Calculated properties

germanium monosulfide (GeS) [#156] by r²SCAN+rVV10 → average phonon frequency of the Ge atoms 138 cm-1, average phonon frequency of the S atoms 239 cm-1
PdRb2CsF5 [#127] by r²SCAN → average phonon frequency of the Cs atoms 53 cm-1, average phonon frequency of the Rb atoms 91 cm-1, average phonon frequency of the Pd atoms 188 cm-1, average phonon frequency of the F atoms 242 cm-1
AgMnLa2As2O2 [#115] by r²SCAN → average phonon frequency of the La atoms 126 cm-1, average phonon frequency of the Mn atoms 159 cm-1, average phonon frequency of the Ag atoms 100 cm-1, average phonon frequency of the As atoms 137 cm-1, average phonon frequency of the O atoms 354 cm-1
CaCuP4O12 [C2/c] by r²SCAN → average phonon frequency of the Ca atoms 227 cm-1, average phonon frequency of the Cu atoms 185 cm-1, average phonon frequency of the P atoms 637 cm-1, average phonon frequency of the O atoms 527 cm-1
Cr2ZnF12 [#2] by r²SCAN+U+rVV10 → average phonon frequency of the Zn atoms 179 cm-1, average phonon frequency of the Cr atoms 395 cm-1, average phonon frequency of the F atoms 325 cm-1
silver gallium telluride (AgGaTe2) [#115] by r²SCAN+rVV10 → ⟨ωph⟩ 115 cm-1, ΘD from the first moment of the phonon DOS 220 K, width of the largest phonon bandgap 15 cm-1, ZPVE 21.4 meV per atom, specific isochoric heat capacity cv at T = 298 K 0.223 J/g·K; vs measured: AgGaTe2 (I-42d): Debye temperature 182 K (calorimetric, low-temperature heat capacity)
Sn3Se2S2 [#12] by r²SCAN+rVV10 → average phonon frequency of the Sn atoms 99 cm-1, average phonon frequency of the Se atoms 116 cm-1, average phonon frequency of the S atoms 221 cm-1
Cs3(B12H12)I [R-3m] by r²SCAN → average phonon frequency of the Cs atoms 47 cm-1, average phonon frequency of the B atoms 714 cm-1, average phonon frequency of the H atoms 1363 cm-1, average phonon frequency of the I atoms 67 cm-1
ZnBeSe2 [Cm] by r²SCAN → average phonon frequency of the Zn atoms 154 cm-1, average phonon frequency of the Be atoms 448 cm-1, average phonon frequency of the Se atoms 166 cm-1
AgAlTe2 [I-42d] by r²SCAN+rVV10 → average phonon frequency of the Ag atoms 79 cm-1, average phonon frequency of the Al atoms 280 cm-1, average phonon frequency of the Te atoms 110 cm-1
Pt2BaO6 [#162] by r²SCAN → ⟨ωph⟩ 349 cm-1, ΘD from the first moment of the phonon DOS 670 K, width of the largest phonon bandgap 144 cm-1, ZPVE 65.0 meV per atom, specific isochoric heat capacity cv at T = 298 K 0.275 J/g·K
strontium hydride bromide (SrHBr) [#129] by r²SCAN → average phonon frequency of the Sr atoms 112 cm-1, average phonon frequency of the H atoms 846 cm-1, average phonon frequency of the Br atoms 96 cm-1
BaFeS2O8 [#2] by r²SCAN+U → average phonon frequency of the Ba atoms 91 cm-1, average phonon frequency of the Fe atoms 198 cm-1, average phonon frequency of the S atoms 686 cm-1, average phonon frequency of the O atoms 501 cm-1
RhTeCl [#12] by r²SCAN+rVV10 → average phonon frequency of the Rh atoms 177 cm-1, average phonon frequency of the Te atoms 141 cm-1, average phonon frequency of the Cl atoms 183 cm-1
potassium tetrafluorocuprate(II) (K2CuF4) [#64] by r²SCAN → average phonon frequency of the K atoms 128 cm-1, average phonon frequency of the Cu atoms 223 cm-1, average phonon frequency of the F atoms 242 cm-1
thallium cadmium chloride (TlCdCl3) [#62] by r²SCAN+rVV10 → average phonon frequency of the Tl atoms 42 cm-1, average phonon frequency of the Cd atoms 99 cm-1, average phonon frequency of the Cl atoms 154 cm-1
ThB4O8 [#15] by r²SCAN → average phonon frequency of the Th atoms 117 cm-1, average phonon frequency of the B atoms 856 cm-1, average phonon frequency of the O atoms 583 cm-1
Nb2O2F3 [C2/c] by r²SCAN → average phonon frequency of the Nb atoms 258 cm-1, average phonon frequency of the O atoms 436 cm-1, average phonon frequency of the F atoms 290 cm-1
TiLuO3 [#62] by r²SCAN+U → average phonon frequency of the Lu atoms 122 cm-1, average phonon frequency of the Ti atoms 310 cm-1, average phonon frequency of the O atoms 414 cm-1
CaCrTiP3O12 [#161] by r²SCAN+U → average phonon frequency of the Ca atoms 192 cm-1, average phonon frequency of the Cr atoms 325 cm-1, average phonon frequency of the Ti atoms 334 cm-1, average phonon frequency of the P atoms 650 cm-1, average phonon frequency of the O atoms 510 cm-1
cubic La2O3 [Ia-3] by r²SCAN → average phonon frequency of the La atoms 141 cm-1, average phonon frequency of the O atoms 329 cm-1
monoclinic aluminum niobate [#12] by r²SCAN → average phonon frequency of the Al atoms 408 cm-1, average phonon frequency of the Nb atoms 282 cm-1, average phonon frequency of the O atoms 479 cm-1
lanthanum borogermanate stillwellite [#144] by r²SCAN → average phonon frequency of the La atoms 130 cm-1, average phonon frequency of the Ge atoms 306 cm-1, average phonon frequency of the B atoms 818 cm-1, average phonon frequency of the O atoms 491 cm-1
Dy2KCl7 [#14] by r²SCAN+rVV10 → average phonon frequency of the K atoms 92 cm-1, average phonon frequency of the Dy atoms 112 cm-1, average phonon frequency of the Cl atoms 174 cm-1